Computed values

According to MS1, the (100) BaLaNO surface (Pca2$_{1}$) (d$_{slab}$ = 11.1 Å) has an ionization potential of 1.92 eV.
According to WC, the point defect Au$_{\mathrm{Zn}}$ (site 2 of 2) in CdHg$_{3}$Zn$_{2}$S$_{6}$ (P3m1) (on 1 of 6 sublattice sites) (remark: doubtful: it includes the strain energy of another functional's geometry) has a substitution energy of 2.47 eV.
When PbSe (Fm-3m) is measured, the electron affinity is 4.2 eV. According to GGA-PBEsol, the (10-10) PbSe surface (P6$_{3}$/mmc) (d$_{slab}$ = 10.9 Å) has an electron affinity of 4.43 eV.
According to PET-OMat-S (machine-learned potential), the point defect Se$_{\mathrm{Br}}$ (next to 1 Fe) in Cs$_{3}$FeBr$_{5}$ (I4/mcm) (on 1 of 20 sublattice sites) has a substitution energy of 1.21 eV.
At the GGA-PBEsol level, Ta$_{2}$CoAl$_{3}$ (P6$_{3}$/mmc) shows a density of states within about 0.4 eV of the Fermi level of 0.698 states/eV per atom.
According to HSE06 hybrid DFT, RhSnTe (P2$_{1}$/c) has a calculated band gap of 0.52 eV.
According to GGA-PBEsol, the (100) PrZnSbO surface (P4/nmm) (d$_{slab}$ = 6.1 Å) has a mean distance to the nearest neighbour of 2.416 Å, a distance between the film's outermost nuclei of 4.774 Å and a shortest distance between two atoms of 2.189 Å.
At the r²SCAN+rVV10 level, the point defect Rb$_{\mathrm{Sr}}$ in Sr$_{2}$CrTaO$_{6}$ (I4/m) (on 1 of 8 sublattice sites) (remark: not the ground state) shows a calculated widest gap near the Fermi level of 1.813 eV and a calculated gap between filled and empty levels of 0.000 eV.
At the PET-OMAD-S (machine-learned potential) level, Cu2In5GaP4S4 (I-42m) shows a shear modulus (Hill average) of 28.13 GPa, a Young's modulus (Hill average) of 74.34 GPa, a highest zone-centre vibration of the computed cell of 345.9 cm⁻¹, an energy of mixing from CuIn3P2S2 and CuGa3P2S2 in the P-4m2 structure of 1.368 meV/atom, a Poisson's ratio (Hill average) of 0.321 and a longitudinal speed of sound in a polycrystal of 4.744 km/s.
At the GAM level, the (100) ScCuB surface (Cmcm) (d$_{slab}$ = 5.1 Å) shows a calculated band gap of 0.00 eV.
According to r²SCAN+SOC, the (10-11) surface of Ca4Pt3 (R-3m) (12.4 Å film) (remark: doubtful: it includes the strain energy of another functional's geometry) has a surface energy of 0.92 J/m².
According to HISS, the (100) Ba$_{3}$Al$_{2}$GeSi surface (Imm2) (d$_{slab}$ = 10.7 Å) has a work function of 3.07 eV.
According to GGA-PBEsol, Ru$_{2}$RhCoAl$_{4}$ (R3m) has an elastic constant C33 of 386.6 GPa, an elastic constant C44 of 114.2 GPa, a Poisson's ratio (Hill average) of 0.260, a longitudinal speed of sound in a polycrystal of 6.941 km/s, a transverse speed of sound in a polycrystal of 3.953 km/s and an elastic Debye temperature of 560.4 K.
In the lab, undoped Zn2BiVO6 (P-1) shows a band gap of 2.4 eV (powder, diffuse reflectance). At the GGA-PBEsol level, the point defect P$_{\mathrm{O}}$ (site 1 of 6) in Zn$_{2}$BiVO$_{6}$ (P-1) (on 1 of 24 sublattice sites) (remark: doubtful) shows a calculated widest gap near the Fermi level of 1.095 eV.
According to HSE06 hybrid DFT, the neutral point defect Y$_{\mathrm{In}}$ in B2 YIn (Pm-3m) (32 atoms per supercell) has a density of states within about 0.4 eV of the Fermi level of 0.613 states/eV per atom.
At the r²SCAN+D3(BJ)-ATM level, the (001) Mg$_{4}$VO$_{5}$ surface (I4/m) (d$_{slab}$ = 6.4 Å) (remark: not the ground state) shows a net moment of 0.30 μB per atom.
At the r²SCAN+SOC level, the point defect Au$_{\mathrm{Cu}}$ (site 4 of 5) in Pt$_{3}$AgCu$_{8}$ (Pmmm) (on 1 of 32 sublattice sites) (remark: doubtful: it includes the strain energy of another functional's geometry) shows a substitution energy of 0.34 eV.
At the PET-OMat-S (machine-learned potential) level, Ga4Al5InP4Sb6 (Cm) shows a volume of 26.7 Å³ per atom.
According to HSE06 hybrid DFT, In$_{3}$SbTe$_{2}$ (Immm) has a density of states within about 0.2 eV of the Fermi level of 0.258 states/eV per atom.
At the r2SCAN meta-GGA level, the neutral point defect Mo$_{\mathrm{Zr}}$ in Zr$_{2}$Mo$_{3}$Si$_{4}$ (P2$_{1}$/c) (36-atom cell, chemical potentials of the pure elements) shows a defect formation energy of 2.47 eV.
At the HISS+SOC level, a (100)-cut slab of Pd$_{2}$Au$_{6}$Al (around 14 Å in thickness, indices relative to the ordered structure's axes, outermost Au exchanged for Ag) shows a work function of 4.46 eV.
At the r2SCAN meta-GGA level, the (001) La$_{5}$PSe$_{4}$ surface (I4/mmm) (d$_{slab}$ = 15.0 Å) shows a density of states within about 0.2 eV of the Fermi level of 0.493 states/eV per atom.
At the GGA-PBEsol level, the (11-20) RaCoO$_{6}$At surface (P312) (d$_{slab}$ = 10.4 Å) shows a surface energy of 0.63 J/m².
At the r²SCAN+D3(BJ)-ATM level, the point defect Ga$_{\mathrm{Cd}}$ (next to 4 Te) in Cd$_{2}$Zn$_{3}$S$_{2}$Te$_{3}$ (Cm) (on 1 of 6 sublattice sites) shows a substitution energy of 0.79 eV.
In the lab, Cs2ZrCl6 (Fm-3m) shows an optical gap of 4.77 eV (nanostructure, UV-visible absorption onset). At the DD-PBE0 level, vacancy-ordered double perovskite Cs$_{2}$ZrCl$_{6}$ shows a calculated widest gap near the Fermi level of 6.512 eV and a calculated gap between filled and empty levels of 6.512 eV.
Experiment gives Sc2Se3 (Fddd) a band gap of 2.13 eV. At the sX-LDA level, Sc$_{2}$Se$_{3}$ (R-3m) shows a calculated band gap of 1.84 eV.
According to HISS, the point defect Na$_{\mathrm{Zr}}$ in monoclinic ZrO$_{2}$ (P2$_{1}$/c) (on 1 of 8 sublattice sites) has a calculated gap between filled and empty levels of 3.240 eV, a net spin moment of the cell of 3 μB and a largest spin moment on one atom of 0.868 μB.
According to DFT-LDA, the (101) CaPd$_{4}$Sn$_{2}$ surface (I4/mcm) (d$_{slab}$ = 14.5 Å) (remark: doubtful: it includes the strain energy of another functional's geometry) has a surface energy of 1.44 J/m².
According to HSE06 hybrid DFT, Rb$_{2}$Cu$_{2}$Mn$_{2}$TeS$_{3}$ (C2) (remark: not the ground state) has a density of 4.278 g/cm³, a mean distance to the nearest neighbour of 2.679 Å, a lattice constant a of 5.830 Å, a lattice constant b of 14.39 Å, a lattice constant c of 5.843 Å and a β of the conventional cell of 90.69 °.
At the HSE06 hybrid DFT level, Ag$_{7}$In$_{6}$ (R-3m) (remark: doubtful) shows a density of states within about 0.4 eV of the Fermi level of 0.302 states/eV per atom.
According to HSE06+D3(BJ), ZrW$_{2}$MoSe$_{7}$S (Pm) has a density of states within about 0.4 eV of the Fermi level of 0.157 states/eV per atom.
At the r2SCAN meta-GGA level, a (10-10)-cut slab of Ti$_{6}$CuTe$_{2}$ (around 12 Å in thickness, indices relative to the ordered structure's axes, outermost Ti exchanged for V) shows a net moment of 0.40 μB per atom.